DFT results

| Compound | Space group | Case | Theory | V/N [A^3/atom] | experiment |
|---|---|---|---|---|---|
| Sn<sub>5</sub>Si<sub>7</sub> | Cm | +1% (001) biaxial strain | GFN1-xTB (tight binding) | 26.1 | - |
| magnesium silicon nitride (MgSiN<sub>2</sub>) | P3m1 | +0.5% (0001) biaxial strain | RPBE | 11.4 | - |
| YScAl<sub>2</sub>N<sub>4</sub> | P2/m | -1% (001) biaxial strain | SevenNet-0 (machine-learned potential) | 10.8 | - |
| Zr<sub>2</sub>Pd<sub>5</sub>Zn<sub>5</sub> | Cm | - | PET-OMat-S (machine-learned potential) | 16.4 | - |
| RuGe<sub>2</sub> | Cmce | -2% (001) biaxial strain | BLYP | 17.5 | - |
| zirconium diselenide (ZrSe<sub>2</sub>) | P-3m1 | uniaxial [1-100] strain of -2% | PBE+D3(BJ) | 23.9 | - |
| CdZn5Se6 | P3m1 | - | PBE | 24.5 | - |
| indium(III) antimonide (InSb) | - | - | r2SCAN | 35.2 | volume 33.98 Å³/atom (diffraction) |
| YSc2In3N6 | P3m1 | +1% biaxial strain in the (0001) plane | PBEsol | 12.6 | - |
| defect chalcopyrite CdGa2Te4 | I-4 | - | LDA | 30.4 | volume 31.32 Å³/atom (diffraction) |
| Fe<sub>3</sub>AlB | Pm-3m | - | PBEsol | 10.8 | - |
| Li<sub>2</sub>Pd<sub>3</sub>SO<sub>8</sub> | R-3m | - | MACE-MPA-0 (machine-learned potential) | 11.6 | - |